CdI2-type silicon(IV) sulfide, under +4.5% shear between [0001] and [11-20] by r2SCANh → calculated minimum direct band gap 2.903 eV
TiMnCoSn (space group F-43m) by HISS → calculated minimum direct band gap 1.877 eV, G$_{H}$ 146.0 GPa, Hill-averaged Young's modulus 355.9 GPa, elastic tensor component C$_{11}$ 393.0 GPa, elastic tensor component C$_{12}$ 119.6 GPa, elastic tensor component C$_{44}$ 152.6 GPa
n-butane (C$_{4}$H$_{10}$), -2.4% (001) biaxial strain by SCC-DFTB+LJ (tight binding) → calculated minimum direct band gap 13.09 eV
CuY$_{3}$Se$_{6}$ (space group #2), [001] axis strained uniaxially by +2% by HISS (remark: doubtful) → calculated minimum direct band gap 0.669 eV
As4Se2S3 (space group C2/c) by MGGAC → calculated minimum direct band gap 1.535 eV
Ti$_{4}$Bi$_{2}$NaLiO$_{12}$ (space group #38) by HSE → calculated minimum direct band gap 4.035 eV
molybdic anhydride (space group #63), [100] axis strained uniaxially by +1% by r²SCAN → calculated minimum direct band gap 1.184 eV; vs measured: MoO3 (orthorhombic alpha-MoO3, Pnma): smallest direct gap = 3.2 eV (nanostructure, diffuse reflectance spectroscopy)
GaCdSbS (space group #160), (11-20) in-plane biaxial strain of +3%, no out-of-plane cell relaxation by HSE → calculated minimum direct band gap 0.495 eV
HgCd3Se2Te2 (space group R3m), -3% biaxial strain in the (10-10) plane, other dimensions held by r²SCAN → calculated minimum direct band gap 0.240 eV
C5H6IN3O2 (space group P212121), at 1 GPa by r2SCAN+D4+SOC → calculated minimum direct band gap 1.508 eV; vs measured: C5H6IN3O2 (P212121) at ambient pressure: optical gap = 2.53 eV (UV-Vis transmission cutoff)
hafnium zirconate (space group #129) by HSE → calculated minimum direct band gap 5.130 eV
BeSnPBi (space group Cc) by HSE → calculated minimum direct band gap 0.649 eV, G$_{H}$ 39.83 GPa, Hill-averaged Young's modulus 97.96 GPa, Poisson's ratio (Hill) 0.230, longitudinal wave velocity of the polycrystalline aggregate 4.264 km/s, transverse wave speed c$_{T}$ in a polycrystalline solid 2.526 km/s
Mo$_{2}$W$_{2}$S$_{5}$Te$_{3}$ (space group #156), [11-20] axis strained uniaxially by -0.8% by PBE0-1/3 → calculated minimum direct band gap 2.215 eV
columbite cadmium metaniobate by r²SCAN → calculated minimum direct band gap 4.116 eV
C10H6O6 (space group C2/c), at 1 GPa by optB88-vdW → calculated minimum direct band gap 2.272 eV
In$_{2}$Sc$_{5}$N$_{7}$ (space group #12), C2/m ordering, 38% unlike pairs by HSEsol → calculated minimum direct band gap 2.202 eV
GaAl4AsSb4 (space group Imm2), at 3 GPa by HSE → calculated minimum direct band gap 1.422 eV
C10F8 (space group P21/c) by SG4 → calculated minimum direct band gap 3.045 eV
TiAg$_{2}$Br$_{6}$ (space group #148) by rev-vdW-DF2 → calculated minimum direct band gap 0.896 eV
NiCdF6 (space group R-3), +1% uniaxial strain along [0001] by PBEsol+U → calculated minimum direct band gap 1.944 eV
IrTe6Br3 (space group R-3c), on the lattice of IrTe6I3 by GLLB-SC → calculated minimum direct band gap 2.011 eV
PbN3Br (space group #11), on the lattice of PbN3Cl by DFT-LDA → calculated minimum direct band gap 2.786 eV
enargite-type copper selenophosphate by PBE0 → calculated minimum direct band gap 1.957 eV; vs measured: band gap = 1.35 eV (optical band gap)
C6HI2N3O6 (space group C2) by PBE0 → calculated minimum direct band gap 3.827 eV
CaAl2As2 (space group R-3m) by HSE → calculated minimum direct band gap 1.594 eV
Ga$_{3}$AlAu$_{4}$Zr$_{4}$ (space group #215), [001] axis strained uniaxially by +3% by mTASK → calculated minimum direct band gap 0.957 eV
SnTiO$_{4}$ (space group #119) by HSE → calculated minimum direct band gap 4.363 eV
α-krypton(II) fluoride, at 1 GPa by DD-RSH-CAM → calculated minimum direct band gap 8.878 eV
gamma-trigermanium tetranitride (space group #227), (110) in-plane biaxial strain of -2.4%, no out-of-plane cell relaxation by HSE → calculated minimum direct band gap 3.568 eV, median optical transition energy 10.35 eV, elastic strain energy 25.32 meV/atom, ⟨σ$_{∥}$⟩ (tension positive) -17.89 GPa
BiCs$_{4}$AsO$_{5}$ (space group #8), same cell size and shape as Cs$_{4}$BiSbO$_{5}$ by HSE → calculated minimum direct band gap 3.581 eV, median optical transition energy 9.171 eV
MoW$_{3}$O$_{12}$ (space group #25), +0.5% (010) biaxial strain by HSE06@PBE → calculated minimum direct band gap 1.994 eV
TeAsI (space group #11) by sX-LDA → calculated minimum direct band gap 1.044 eV, ΔE (vs. P3m1 phase) -2.01 meV/atom